NaInW₂O₈ (P3̄m1)
functional: HLE17
remark: doubtful
average electron effective mass: 2.59 m₀

Cu₂ZnSnSeTe₃ (Cm)
functional: DFT (PBEsol)
density of states within about 0.2 eV of the Fermi energy: 0.092 states/eV per atom
Voigt–Reuss–Hill shear modulus: 22.65 GPa
VRH-averaged elastic modulus E: 59.92 GPa
νH: 0.323
polycrystalline longitudinal elastic wave velocity vl: 3.785 km s⁻¹
isotropic aggregate VS: 1.937 km s⁻¹

Mg2GeO4 (Imma)
functional: PET-OMat-S (machine-learned potential)
remark: without LO-TO splitting
highest-frequency Γ mode without LO–TO splitting: 751 1/cm
expt.: Mg2GeO4 (Fd-3m): highest zone-centre phonon = 777 cm⁻¹ (powder, Raman)

GaIn₄AsN₄ (Cm)
functional: DFT (PBEsol)
cell volume per atom: 16.5 Å³ per atom

Mg₂LuAg (F4̄3m), in the unit cell of Mg₂LaAg
functional: r2SCAN meta-GGA
room-temperature resistivity: 25.4 micro-ohm cm

RuPd2NiGe2 (P-4m2), +0.5% uniaxial strain along [001]
functional: DFT (PBEsol)
lowest optical-branch frequency at the BZ center (negative for an imaginary mode): 82.85 1/cm

Ba₃HfZrTiO₉ (P3m1), under biaxial strain of +2% in the (0001) plane, other dimensions fixed
functional: optB88-vdW
total energy per atom referenced to zero strain: 13.37 meV atom⁻¹
⟨σ∥⟩ (tension positive): 7.170 GPa

K2ScO6Cl (Fm-3m)
functional: SCAN+rVV10
enthalpy of formation: -1.25 eV per atom

VRuCoSi₃ (R3m), -2% (0001) biaxial strain
functional: HSE06 hybrid DFT
density of states within about 0.2 eV of the Fermi energy: 0.355 states/eV per atom
total energy per atom referenced to zero strain: 12.02 meV atom⁻¹
⟨σ∥⟩ (tension positive): -7.136 GPa

In₅AlAs₂Sb₄ (P3m1), -1% (0001) biaxial strain
functional: DFT (PBEsol)
remark: without LO-TO splitting
highest-frequency Γ mode without LO–TO splitting: 335 1/cm

MgAl₂Se₄ (I4̄2m), -1.5% (001) biaxial strain
functional: r2SCAN meta-GGA
strain along the (001) plane normal: 1.407 %

InGaTe₃ (Cmc2₁)
functional: DFT-LDA
enthalpy of formation: -0.27 eV per atom

Zr3PtAl3Ge2 (P-62m)
functional: PET-OMat-S (machine-learned potential)
Voigt–Reuss–Hill shear modulus: 31.60 GPa
VRH-averaged elastic modulus E: 87.06 GPa
C11: 143.0 GPa
C12: 122.4 GPa
C13: 84.66 GPa
C33: 199.1 GPa

Be₂Zn₃SSe₄ (R3m)
functional: r2SCAN+D3(BJ)
orientationally averaged effective hole mass (harmonic average): 0.431 m₀

LaPrSc₂Pt₄Zn₂ (C222)
functional: DFT (PBEsol)
enthalpy of formation: -0.93 eV per atom

CrTiSi₃C₅ (P3m1), -1% (0001) biaxial strain
functional: r2SCAN+SOC
net spin moment: 0.20 μB per atom